Simulation summary

According to PBEsol, Sr$_2$NBr (strontium nitride bromide) (No. 160) has an average volume per atom of 24 A^3/atom. Experimentally, Sr2NBr (R-3m) has a volume of 24.37 Å³/atom (diffraction). According to r2SCAN, Pb$_3$Si$_4$ (No. 166) has an average volume per atom of 28 A^3/atom. According to BEEF-vdW, GeBiTe$_2$Se (No. 5) (biaxial ε$_∥$ = +1%, (001) plane) has an average volume per atom of 36 A^3/atom. At the r2SCAN-L level, VRu$_2$Zn (No. 225) (external pressure of 10 GPa) shows an average volume per atom of 13 A^3/atom. According to PET-OMat-S (machine-learned potential), ZrNbMo4 (P-3m1) has an average volume per atom of 17 A^3/atom. According to PBEsol, NaBrF4 (I-4) (remark: doubtful) has an average volume per atom of 20 A^3/atom. At the PBEsol level, Ag$_2$ZnSnS$_4$ (silver zinc tin sulfide) (No. 7) (biaxial ε$_∥$ = +1.5%, (001) plane) shows an average volume per atom of 23 A^3/atom. At the vdW-DF3-opt2 level, Ba2AuO4 (I4/mmm) shows an average volume per atom of 16 A^3/atom.